Simulation summary

According to PBEsol, Sb substituting for Sn in SnSi2Ge3 (space group Cm) (1 in 5) has a calculated widest gap near the Fermi level of 0.201 eV and a calculated gap between filled and empty levels of 0.000 eV.
At the HSE06@PBE level, lithium metaborate (LiBO2) (space group P2_1/c) shows a calculated widest gap near the Fermi level of 7.536 eV and a calculated gap between filled and empty levels of 7.536 eV. As measured, it has an optical gap of 7.56 eV (vacuum-UV transmission cutoff).
According to HSE06, Zn_In in MgCdIn4S8 (space group F-43m) (Zn doping level: 12.5%) has a calculated widest gap near the Fermi level of 2.176 eV, a calculated gap between filled and empty levels of 0.000 eV, a net spin moment of the cell of 1 μB and a largest spin moment on one atom of 0.111 μB.
At the HSE06@PBE level, Zn_Li (site 2 of 2) in Li4GeSiS6 (space group Cm) (1 out of 12) shows a calculated widest gap near the Fermi level of 1.854 eV, a calculated gap between filled and empty levels of 0.884 eV, a net spin moment of the cell of 0.999 μB and a largest spin moment on one atom of 0.159 μB.
According to HSE06@PBE, ordered Si0.5Ge0.5 (space group Imm2) has a calculated widest gap near the Fermi level of 0.996 eV and a calculated gap between filled and empty levels of 0.996 eV. Experiment gives Si0.5Ge0.5 (alloy, amorphous) an optical gap of 1.43 eV (film, hydrogenated a-Si,Ge:H, about 50 at.% Ge, magnetron sputtered, Tauc plot).
At the PBE level, V_Al⁰ (site 4 of 4) in Ga2Al4PAs5 (space group P3m1) (supercell of 36 atoms) shows a calculated widest gap near the Fermi level of 0.642 eV and a calculated gap between filled and empty levels of 0.000 eV.
At the PBE level, MgZn2O3 (space group Pmm2) shows a calculated widest gap near the Fermi level of 1.326 eV and a calculated gap between filled and empty levels of 1.326 eV. When MgZn2O3 (alloy, P63mc) is measured, the band gap is 3.99 eV (film, optical transmission).
At the LDA level, Sn_Ge in Y2Ge2Te5 (space group P-3m1) (1 out of 8) shows a calculated widest gap near the Fermi level of 0.858 eV and a calculated gap between filled and empty levels of 0.858 eV.
According to HSE06, In_Al⁰ (site 2 of 2) in ordered In0.25Al0.75P (space group I-42m) (supercell of 32 atoms) has a calculated widest gap near the Fermi level of 2.282 eV and a calculated gap between filled and empty levels of 2.282 eV.
At the LDA level, Ga_Si (site 6 of 7) in ordered Ge0.125Si0.875 (space group R3m) (1 out of 28) shows a calculated widest gap near the Fermi level of 0.297 eV and a calculated gap between filled and empty levels of 0.000 eV.
At the PBEsol level, In_Sn (site 2 of 2) in ZrSn3O8 (space group Immm) (1 out of 6) shows a calculated widest gap near the Fermi level of 1.826 eV and a calculated gap between filled and empty levels of 0.000 eV.
At the r²SCAN level, CrSiTe3 (space group R-3) shows a calculated widest gap near the Fermi level of 0.430 eV and a calculated gap between filled and empty levels of 0.430 eV. Measurements on CrSiTe3 (R-3) find a band gap of 0.4 eV (layered rhombohedral R-3, single crystal, 300 K, UV-visible absorption).
At the PBE level, As substituting for Te in a sheet of Sb2Se2Te (25% As) shows a calculated widest gap near the Fermi level of 0.677 eV and a calculated gap between filled and empty levels of 0.000 eV.
According to optB88-vdW, F_i⁰ in potassium tetrafluoroaurate (KAuF4) (space group I4/mcm) (supercell of 24 atoms) has a calculated widest gap near the Fermi level of 1.247 eV and a calculated gap between filled and empty levels of 0.443 eV.
At the B3LYP level, Li6SbBi (space group R-3m) (-0.5% in-plane biaxial strain, (0001)-oriented (pseudocubic {111})) shows a calculated widest gap near the Fermi level of 1.611 eV and a calculated gap between filled and empty levels of 1.611 eV.
According to WC, O_i⁰ in w-boron nitride (supercell of 36 atoms) has a calculated widest gap near the Fermi level of 3.925 eV and a calculated gap between filled and empty levels of 3.925 eV. Experimentally, undoped BN (phase not stated) has a band gap of 6.4 eV (300 K, indirect).